DFT results

When SO2 [P21] is calculated with HSE06+D3, the calculated band gap is 4.4 eV.

We ran HSE06 on CoFe<sub>5</sub>MnGe [P2/m, monoclinic] (P2/m configuration, 32% heteroatomic pairs) and found that its calculated band gap is 0.0 eV.

We ran HSE06 on NaCs<sub>2</sub>NF<sub>6</sub> [Fm-3m, cubic] (at a pressure of 3 GPa) and found that its calculated band gap is 4.3 eV.

We ran HSEsol on Bi<sub>2</sub>Ti<sub>2</sub>MgHf [I4mm, tetragonal] and found that its calculated band gap is 0.0 eV.

When Ag<sub>3</sub>GeF<sub>7</sub> [R3m, rhombohedral] (+3% [11-20] uniaxial strain, lateral dimensions fixed) is calculated with evGW@r2SCAN, the calculated band gap is 4.4 eV.

When MnMgRb<sub>2</sub>F<sub>6</sub> [Fm-3m, cubic] (ferromagnetic (001) planes stacked antiferromagnetically) is calculated with HSE06, the calculated band gap is 6.1 eV.

When TiPdGe [P-62m] (+2% uniaxial strain along [1-100], other dimensions held) is calculated with MS-B86bl, the calculated band gap is 0.0 eV.

We ran HSEsol on TlSnAgS<sub>3</sub> [Cmcm, orthorhombic] and found that its calculated band gap is 0.9 eV.

When Ge<sub>3</sub>Si<sub>2</sub>C [P3m1, trigonal] (uniaxial [0001] strain of -1.5%) is calculated with HSE06, the calculated band gap is 0.0 eV.

We ran HSE06+D3(BJ) on C<sub>4</sub>H<sub>8</sub>N<sub>3</sub>O<sub>4</sub>As [P1, triclinic] and found that its calculated band gap is 4.6 eV.

We ran PBEsol on GaTl<sub>2</sub>Cs<sub>3</sub>O<sub>6</sub> [C2/m, monoclinic] (biaxially strained by +1.5% in the (010) plane) and found that its calculated band gap is 1.2 eV.

Experiment gives WS2 (P-6m2) a band gap of 2.38 eV (film, 1 layer, 300 K, scanning tunnelling spectroscopy). When tungsten disulphide [P-6m2, hexagonal] (biaxially strained by -0.75% in the (0001) plane) is calculated with LC-ωPBE, the calculated band gap is 5.9 eV.

When TaV<sub>8</sub> [I4/mmm, tetragonal] (+1.5% equibiaxial strain in (001), other strain components zero) is calculated with PBEsol, the calculated band gap is 0.0 eV.

When Mg8Si3GeO16 [Pm] is calculated with r2SCAN, the calculated band gap is 5.1 eV.

We ran HSE06 on ZrLiCsF<sub>6</sub> [P312, trigonal] (biaxially strained by +1.5% in the (0001) plane) and found that its calculated band gap is 9.2 eV.

When CuInSe [R-3m, rhombohedral] is calculated with HSE06, the calculated band gap is 0.0 eV.